MS-PBEl gives Cs2TiWN4 in I-4 (remark: doubtful) a formation energy of -0.71 eV per atom.
OFR2 gives PdSn3Bi3 in I4mm a computed band gap of 0.00 eV.
r²SCAN+D4 predicts that XeBr2 in I4/mmm (remark: doubtful) has a mean electron effective mass of 0.71 electron masses.
HSE06+D3 gives Ta2Se5 in Pmmn (ε_biax = -3% in the (001) plane) a mean electron effective mass of 0.35 electron masses.
PET-MAD-S 1.6 (machine-learned potential) predicts that ordered Mo3As0.75P0.25 in Fm-3 has a longitudinal speed of sound in a polycrystal of 6.012 km/s, a transverse speed of sound in a polycrystal of 3.180 km/s and an elastic Debye temperature of 431.0 K.
r²SCAN predicts that Mo2Ir3Au3 in Pmmn has a volume of 15.7 Å³ per atom.
r²SCAN+SOC gives Zr2Au4Zn3 in C2/m a density of states within about 0.2 eV of the Fermi level of 0.412 states/eV per atom.
LDA gives Ta2Cr in I4/mmm a density of states within about 0.2 eV of the Fermi level of 1.085 states/eV per atom, a mean Fermi velocity of 4.106 10⁵ m/s, a shear modulus (Hill average) of 57.81 GPa, a Young's modulus (Hill average) of 160.8 GPa, an elastic constant C11 of 390.2 GPa and an elastic constant C12 of 164.4 GPa.
N12 gives MgCd3Se3Te in Pmm2 (constrained to the MgPb3Se3Te lattice) (remark: doubtful: a control may not isolate what it is meant to, or may not be quite as described) a reflectance at 589 nm of 37.79 %, a refractive index at 589 nm of 3.832, an extinction coefficient at 589 nm of 1.136, a refractive index at 193 nm of 1.834 and an extinction coefficient at 193 nm of 1.861.
rSCAN predicts that ordered Mg0.5Hg0.5Te in Pmn21 (uniaxially strained by -1.5% along [010]) has a mean electron effective mass of 0.10 electron masses.
PBEsol predicts that RuCoPbO6 in P312 has a density of states within about 0.2 eV of the Fermi level of 0.421 states/eV per atom, a spin polarisation near the Fermi level of 42.44 % and a largest spin moment on one atom of 0.637 μB.
PBEsol predicts that Cr2Ru3Rh3Hg4 in Pmmm has a volume of 15.2 Å³ per atom.
vdW-DF3-opt1 gives Ca2Au2STeF2 in P4mm a lowest optical phonon at the zone centre (negative if imaginary) of -82.67 cm⁻¹.
PBEsol predicts that RbLi2BiCl6 in R-3 (remark: doubtful) has a hole mass (harmonic mean over directions) of 3.125 m_e.
HSE12 gives MgHg4S3Se2 in R3m a mean electron effective mass of 0.07 electron masses.
HSE03 predicts that Sc2In3YN6 in P3m1 has a mean electron effective mass of 0.52 electron masses.
r²SCAN+D3(BJ) gives Mg2V2O7 in P-1 (+1.5% biaxial strain in the (001) plane) (remark: doubtful) a mean electron effective mass of 4.84 electron masses.
Experimentally, unstrained ZnTe (cubic (Td), F-43m) has an electron mass of 0.12 m_e (single crystal). r²SCAN gives sphalerite ZnTe (strained +3.38% in shear between [110] and [001]) a mean electron effective mass of 0.11 electron masses.
PBEsol+SOC gives UCuC2 in P4/nmm a net magnetic moment of 0.16 μB per atom.
r²SCAN gives HfVO4 in I41md (+0.5% uniaxial strain along [100]) a lattice constant c of 6.071 Å, a density of 7.279 g/cm³, a mean distance to the nearest neighbour of 1.939 Å, a shortest distance from V to its first shell of neighbours of 1.906 Å, a longest distance from V to its first shell of neighbours of 2.018 Å and a mean transverse strain of -0.066 %.
In the lab, C6H18SSi2 (C2/c) at ambient pressure shows a volume of 10.43 Å³/atom (100 K, diffraction). rVV10 predicts that C6H18SSi2 in C2/c (at p = 2 GPa) has a volume of 8.5 Å³ per atom.
PBEsol predicts that Bi6In2N in Fm-3m has a formation energy of 0.31 eV per atom.
BEEF-vdW predicts that Mn3Co4Al in Fmmm has a density of states within about 0.4 eV of the Fermi level of 0.730 states/eV per atom, a spin polarisation near the Fermi level of 70.23 % and a largest spin moment on one atom of 2.828 μB.
HSE06 predicts that BaBiCuS3 in Cmcm (constrained to the BaYCuS3 lattice) has a computed band gap of 2.45 eV.